Calculated properties

Formula & Space group & Method & Volume [Å³ per atom] & experiment \\
\hline
Lu$_{2}$FeC$_{4}$ & Ibam & DFT-r2SCAN & 12 & - \\
Ca$_{2}$Pd$_{3}$Ga$_{5}$ & Ibam & DFT-r2SCAN & 19 & - \\
C$_{2}$H$_{8}$Br$_{3}$CuNO & P$\bar{1}$ & r²SCAN+rVV10 & 13 & - \\
Hf6FeSb2 & P-62m & DFT-r2SCAN & 21 & - \\
Ba$_{2}$Au$_{4}$InBi$_{3}$ & P$\bar{4}$m2 & r²SCAN+rVV10 & 28 & - \\
Na8Fe2O7 & P21/c & r²SCAN+U & 13 & volume = 13.60 Å³/atom (diffraction) \\
C$_{8}$H$_{12}$N$_{2}$O$_{4}$ & P$\bar{1}$ & r²SCAN+rVV10 & 9 & - \\
KNiVO$_{4}$·H$_{2}$O & Pmn2$_{1}$ & r²SCAN+U & 11 & - \\